| Crystal | Symmetry | System | lab value | Theory | Remark | Result |
|---|---|---|---|---|---|---|
| rhombohedral ordered Hg0.5Zn0.5S | R3m | - | - | DFT-r2SCAN | - | unit cell dimension a 3.980 Å; lattice parameter c 19.84 Å |
| B2 RuAl | Pm-3m | vanadium substitutional on Al, substituted fraction x = 1/16 | - | DFT-r2SCAN | - | unit cell dimension a 2.983 Å; ⟨dNN⟩ (dopant site, 8-fold coordination) 2.566 Å; ΔV/V (per-atom volumes) -0.005 % |
| monoclinic Hg3S2Te | C2 | Br substitutional on S, substituted fraction x = 1/8 | - | PBE+D3(BJ) | - | unit cell dimension a 7.582 Å; b 4.280 Å; lattice parameter c 9.812 Å; ⟨dNN⟩ (dopant site, 2-fold coordination) 2.830 Å; ΔV/V (per-atom volumes) 1.170 % |
| ScHf2C3 | P-3m1 | - | - | DFT-PBEsol | - | unit cell dimension a 3.268 Å; lattice parameter c 8.001 Å; mass density 9.830 g/cm3; mean distance to the closest neighbouring atom 2.293 Å; smallest interatomic separation 2.276 Å |
| trigonal Pb3S2Se | P-3m1 | In substitutional on Pb (next to 6 S), substituted fraction x = 1/12 | - | DFT-PBEsol | - | unit cell dimension a 4.201 Å; lattice parameter c 10.30 Å; ⟨dNN⟩ (dopant site, 6-fold coordination) 2.841 Å; ΔV/V (per-atom volumes) -1.357 % |
| orthorhombic Pb2SnSe2Te | Imm2 | - | - | DFT-PBEsol | - | unit cell dimension a 4.344 Å; b 6.180 Å; lattice parameter c 13.06 Å; mass density 7.751 g/cm3; mean distance to the closest neighbouring atom 3.022 Å; smallest interatomic separation 2.997 Å |
| Al5As3Sb2 | C2 | Te substituting for Sb, 1 in 6 | - | DFT-PBE | - | unit cell dimension a 13.23 Å; b 5.940 Å; lattice parameter c 9.365 Å; ⟨dNN⟩ (dopant site, 4-fold coordination) 2.762 Å; ΔV/V (per-atom volumes) 0.268 % |
| AlCu | - | (10-10)-oriented film, ≈7-Å-thick layer, film plane {211} in the underlying cubic frame | - | DFT-PBEsol | - | unit cell dimension a 2.743 Å; b 12.19 Å; mean distance to the closest neighbouring atom 2.474 Å; geometric thickness (center to center of the outermost atoms) 6.230 Å |
| Ti4C3 | R-3m | Zn substituting for Ti (site 2 of 2), 1 in 16 | - | DFT-PBEsol | - | unit cell dimension a 3.534 Å; lattice parameter c 23.82 Å; ⟨dNN⟩ (dopant site, 4-fold coordination) 2.216 Å; ΔV/V (per-atom volumes) -0.605 % |
| GeSi2 | P-1 | As substituting for Ge (next to 1 Ge and 3 Si), 1 in 8 | - | DFT-r2SCAN | - | unit cell dimension a 3.902 Å; b 6.748 Å; lattice parameter c 10.26 Å; ⟨dNN⟩ (dopant site, 4-fold coordination) 2.449 Å; ΔV/V (per-atom volumes) -0.232 % |
| rhombohedral ordered In0.5Al1.5O3 | R3 | Pb substitutional on Al (site 3 of 3), substituted fraction x = 1/12 | - | DFT-PBEsol | - | unit cell dimension a 5.061 Å; lattice parameter c 13.51 Å; ⟨dNN⟩ (dopant site, 6-fold coordination) 2.250 Å; ΔV/V (per-atom volumes) 5.390 % |
| rhombohedral GaB4N3P2 | R3m | - | - | DFT-PBEsol | - | unit cell dimension a 2.961 Å; lattice parameter c 36.72 Å |
| SrSnS3 | Pnma | - | - | DFT-r2SCAN | - | unit cell dimension a 8.339 Å; b 3.888 Å; lattice parameter c 14.18 Å |
| Na2PtH6 | Fm-3m | - | a = 7.34 Å | DFT-r2SCAN | - | unit cell dimension a 7.248 Å; mass density 4.310 g/cm3; mean distance to the closest neighbouring atom 1.845 Å; smallest interatomic separation 1.638 Å |
| orthorhombic NbW2MoSe8 | Pmm2 | S substitutional on Se (next to 2 Mo and 1 W), substituted fraction x = 1/16 | - | PBE+D3(BJ) | - | unit cell dimension a 3.310 Å; b 12.61 Å; lattice parameter c 5.733 Å; ⟨dNN⟩ (dopant site, 3-fold coordination) 2.410 Å; ΔV/V (per-atom volumes) -0.736 % |
| orthorhombic Au2O3 | Fdd2 | - | a = 10.52, b = 12.827, c = 3.838 Å (diffraction, on the paper's own axes), density = 11.33 g/cm³ | DFT-r2SCAN | - | unit cell dimension a 10.56 Å; b 12.89 Å; lattice parameter c 3.902 Å; mass density 11.05 g/cm3; mean distance to the closest neighbouring atom 1.984 Å; smallest interatomic separation 1.964 Å |
| rhombohedral ScAlO3 | R3 | Mn substitutional on Sc (site 2 of 2), substituted fraction x = 1/8 | - | DFT-PBEsol | - | unit cell dimension a 5.135 Å; lattice parameter c 13.53 Å; ⟨dNN⟩ (dopant site, 6-fold coordination) 2.051 Å; ΔV/V (per-atom volumes) -0.482 % |
| rhombohedral HfNb3C4 | R-3m | - | - | DFT-PBEsol | - | unit cell dimension a 3.171 Å; lattice parameter c 31.08 Å |
| rhombohedral SnSb2Se2Te2 | R-3m | - | - | DFT-r2SCAN | - | unit cell dimension a 4.258 Å; lattice parameter c 38.30 Å |
| orthorhombic TaNb2N3 | Pmn21 | S substitutional on N (next to 5 Nb and 1 Ta), doped with 16.7% sulfur | - | DFT-r2SCAN | - | unit cell dimension a 3.006 Å; b 8.861 Å; lattice parameter c 5.230 Å; ⟨dNN⟩ (dopant site, 6-fold coordination) 2.382 Å; ΔV/V (per-atom volumes) 7.042 % |
| trigonal GaAlInN3 | P3m1 | - | - | DFT-PBEsol | - | unit cell dimension a 3.046 Å; lattice parameter c 7.530 Å; mass density 6.961 g/cm3; mean distance to the closest neighbouring atom 2.124 Å; smallest interatomic separation 2.076 Å |
| tetragonal CsMn2P2 | I4/mmm | - | a = 4.098, c = 14.215 Å (diffraction) | DFT-PBEsol | doubtful: the run may have ended in a false, metastable or unconverged electronic or spin state | unit cell dimension a 3.749 Å; lattice parameter c 14.48 Å |
| monoclinic ordered NiGe0.25Si0.75 | Pm | - | - | DFT-PBE | - | unit cell dimension a 5.246 Å; b 3.378 Å; lattice parameter c 5.688 Å; mass density 6.452 g/cm3; mean distance to the closest neighbouring atom 2.303 Å; lattice parameter β (conventional cell) 90.05 ° |
| rhombohedral Sc4Al3N7 | R-3m | Zn substitutional on Al (site 2 of 2), doped with 16.7% zinc | - | DFT-r2SCAN | - | unit cell dimension a 3.082 Å; lattice parameter c 52.23 Å; ⟨dNN⟩ (dopant site, 6-fold coordination) 2.202 Å; ΔV/V (per-atom volumes) 1.435 % |